Computed values

1. Y3PS3 (#214): DFT (r2SCAN) atomic volume 25.2 Å^3/atom
2. SnCu2K2Te4 (#42): r2SCAN+rVV10 atomic volume 28.9 Å^3/atom
3. Al2TlRbTe4 (#97): r2SCAN+rVV10 atomic volume 32.1 Å^3/atom
4. Ag5Te2Br (P4/ncc): DFT (r2SCAN) atomic volume 24.0 Å^3/atom
5. ilmenite AgSbO3 (R-3): r2SCAN+rVV10 atomic volume 13.6 Å^3/atom [measured: AgSbO3 (Fd-3m): volume 13.44 Å³/atom (298 K, diffraction)]
6. GeB2O5 (P3221): DFT (r2SCAN) atomic volume 11.9 Å^3/atom
7. CaBa3Li4As4 (#194): DFT (r2SCAN) atomic volume 25.8 Å^3/atom
8. Cu4NaAs2 (#166): DFT (r2SCAN) atomic volume 16.2 Å^3/atom
9. KB5C (#99): DFT (r2SCAN) atomic volume 10.0 Å^3/atom
10. MoGaB (Cmcm): DFT (r2SCAN) atomic volume 11.6 Å^3/atom
11. PbSr2O3 (#71): r2SCAN+rVV10 atomic volume 17.1 Å^3/atom
12. Pb4OSe3 (#59): r2SCAN+rVV10 atomic volume 27.2 Å^3/atom
13. AgLiSb (#216): DFT (r2SCAN) atomic volume 21.6 Å^3/atom
14. YSiH (#141): DFT (r2SCAN) atomic volume 15.0 Å^3/atom
15. SnIr2Li (#225): DFT-PBEsol atomic volume 14.5 Å^3/atom
16. Ga2SrTe4 (#82): r2SCAN+rVV10 atomic volume 34.0 Å^3/atom [measured: Ga2SrTe4 (Cccm): volume 32.54 Å³/atom (diffraction)]
17. AlF3 (Imma): DFT (r2SCAN) atomic volume 11.9 Å^3/atom [measured: AlF3 (R-3c): volume 10.90 Å³/atom (diffraction)]
18. RbBa2Si2Cl (Cmmm): DFT-PBEsol atomic volume 32.8 Å^3/atom
19. Rh2IrH2 (I4/mmm): DFT-PBEsol atomic volume 9.2 Å^3/atom
20. RaTe3 (#113): r2SCAN+rVV10 atomic volume 36.8 Å^3/atom
21. Ca3BN4 (#65): DFT-PBEsol atomic volume 13.9 Å^3/atom
22. NbO2Cl (Pnma): PBE+D3 atomic volume 18.5 Å^3/atom
23. Mg3ZrHg5 (P4/mmm): r2SCAN+rVV10 atomic volume 20.5 Å^3/atom
24. Cu2ZrP2 (#164): DFT (r2SCAN) atomic volume 15.4 Å^3/atom
25. SnTa2TiH2 (#47): DFT (r2SCAN) atomic volume 13.0 Å^3/atom
26. Ta3O7F (#38): r2SCAN+rVV10 atomic volume 14.2 Å^3/atom
27. SrCaPd4 (F-43m): DFT (r2SCAN) atomic volume 19.5 Å^3/atom
28. Be2MgCl6 (#2): r2SCAN+rVV10 atomic volume 20.4 Å^3/atom
29. Sc2NiZn (Fm-3m): DFT (r2SCAN) atomic volume 17.0 Å^3/atom
30. C2H2I2 (#14): r2SCAN+rVV10 atomic volume 20.8 Å^3/atom
31. Sn3BeZr5 (#193): DFT (r2SCAN) atomic volume 20.8 Å^3/atom
32. LiNiO2 (P21/c): r2SCAN+U atomic volume 8.4 Å^3/atom